First-principles data

Formula & Space group & Case & experiment & Method & Remark & Volume [Å³/atom] \\
\hline
AgRh7 & #166 & - & - & SevenNet-l3i5 (machine-learned potential) & - & 14.7 \\
In3S4 & Fd-3m & - & volume 22.02 Å³/atom (diffraction) & PBEsol & - & 23.7 \\
In5NAs4 & I4/mmm & - & - & PBEsol & - & 20.8 \\
spinel titanium disulphide & - & - & TiS2 (C2/m): volume 39.12 Å³/atom (diffraction) & rSCAN & - & 19.6 \\
SrPbW2O8 & #82 & - & - & r2SCAN & - & 14.9 \\
Ni5Al6 & #71 & ε_biax = -1% in the (001) plane & - & r2SCAN & - & 12.3 \\
CaIrPb2 & #63 & - & - & PBEsol & - & 23.8 \\
Sr4GeS5 & #87 & - & - & PBEsol & - & 25.3 \\
cubic lanthanum manganese oxide & - & - & LaMnO3 (Pnma): volume 12.24 Å³/atom (diffraction) & rev-vdW-DF2 & - & 11.6 \\
SnGeSSe & #11 & ε_biax = -2% in the (001) plane & - & r²SCAN+rVV10 & - & 23.6 \\
CrIr2 & #12 & - & - & r2SCAN & - & 13.3 \\
CdSn5Te6 & #12 & ε_biax = +1% in the (001) plane & - & r2SCAN & - & 31.9 \\
Fe2CoPt3Ni2 & #160 & - & - & PET-OMat-S (machine-learned potential) & - & 13.2 \\
Mo4Ru6CoNi & #8 & uniaxially strained by -1.5% along [001] & - & r2SCAN & - & 13.7 \\
PbHgSSe & R-3m & - & - & r2SCAN & - & 25.0 \\
Ca2Co3Zn & #166 & - & - & PBEsol & - & 15.6 \\
NaBaCdAs & #129 & - & - & r2SCAN & - & 30.3 \\
Mn3Fe2Co2 & #69 & - & - & PET-OMat-S (machine-learned potential) & - & 11.3 \\
PbSnSe2 & #38 & uniaxially strained by -1% along [010] & - & LDA & - & 26.1 \\
YbNiAs & #189 & at a pressure of 6 GPa & - & r2SCAN & - & 16.0 \\
YAgSe2 & P-421m & - & - & PBEsol & - & 23.5 \\
In2Te & #63 & at a pressure of 4 GPa & - & rev-vdW-DF2 & - & 28.6 \\
SrCaPt6In4 & #191 & - & - & r²SCAN-L & - & 21.1 \\
Au2ScInS4 & #17 & - & - & PBEsol & doubtful: it relaxed to a cell whose proportions differ from the given one's by over 8% & 22.8 \\
TiIr2Al & #225 & - & - & MACE-MPA-0 (machine-learned potential) & - & 14.3 \\
WFeIr6 & #123 & - & - & HISS & - & 13.9 \\
gallium orthoniobate & #12 & ε_biax = +1.5% in the (001) plane & unstrained GaNbO4 (C2): volume 12.59 Å³/atom (diffraction) & r2SCAN & - & 12.7 \\
Ir2NiSn & P4/mmm & - & - & AM05 & - & 14.4 \\
Ga2Al2NP3 & #8 & - & - & GFN1-xTB (tight binding) & - & 19.4 \\
Sr4Ag3Sn & #25 & ε_biax = +3% in the (001) plane & - & PBEsol & - & 32.4 \\
Cr8Co & #139 & ε_biax = +4.5% in the (001) plane & - & MACE-MPA-0 (machine-learned potential) & - & 12.4 \\
BaSrLaNbO6 & #8 & - & - & PBEsol & - & 15.4 \\